{"formula": "TiS₂", "case": "two-dimensional crystal, in the unit cell of SnS₂", "xc": "PET-MAD-S 1.6 (machine-learned potential)", "remark": "without LO-TO splitting", "highest optical phonon frequency at Γ [cm^-1]": 317}
{"formula": "monoclinic SnCS₄", "sg": "C2/m", "xc": "PBE", "average volume per atom [A^3/atom]": 27.3}
{"formula": "NaTl-type LiGa", "xc": "PBE", "remark": "doubtful", "mean density of states in a window of roughly ±0.2 eV centred on E_F [states/eV per atom]": 0.156}
{"formula": "AgMg", "sg": "R-3m", "xc": "MACE-MPA-0 (machine-learned potential)", "formation energy per atom [eV per atom]": -0.13, "observed": "AgMg (Pm-3m): formation enthalpy -36.9 kJ/mol, or -0.1912 eV/atom (273 K, tin solution calorimetry)"}
{"formula": "hexagonal TaMoN₂", "sg": "P6̄m2", "xc": "SevenNet-0 (machine-learned potential)", "remark": "doubtful: it relaxed to a cell whose proportions differ from the given one's by over 8%", "stiffness matrix element C44 [GPa]": 71.18}
{"formula": "Sn2Si3C4Ge", "sg": "P3m1", "xc": "LDA", "theoretical electronic band gap [eV]": 0.00}
{"formula": "rhombohedral GeSb₂SeTe₃", "sg": "R3m", "case": "ε_biax = +1.6% in the (0001) plane", "xc": "rev-vdW-DF2", "remark": "doubtful", "mean density of states in a window of roughly ±0.2 eV centred on E_F [states/eV per atom]": 0.304}
{"formula": "rhombohedral Mg₂Zn₃Se₂Te₃", "sg": "R3m", "xc": "r2SCAN", "average electron effective mass [m_e]": 0.16}
{"formula": "Zn2SnGeO6", "sg": "R3", "case": "+1.5% uniaxial strain along [0001]", "xc": "PBEsol", "E_strain [meV atom⁻¹]": 1.553, "axial stress under uniaxial loading (tensile positive) [GPa]": 3.279}
{"formula": "tetragonal NaFeS₂", "sg": "P4₁2₁2", "xc": "PBEsol", "formation energy per atom [eV per atom]": -0.66}
{"formula": "layered perovskite Sr₂MoO₄", "sg": "I4/mmm", "case": "ε_biax = -1.5% in the (001) plane", "xc": "PET-OMAD-S (machine-learned potential)", "average volume per atom [A^3/atom]": 13.5}
{"formula": "tetragonal GeO₂", "case": "uniaxial strain ∥ [001]: +2%", "xc": "PBEsol", "direction-averaged hole mass m_h (harmonic mean) [m_e]": 1.263, "E_strain [meV atom⁻¹]": 4.608, "axial stress under uniaxial loading (tensile positive) [GPa]": 7.710}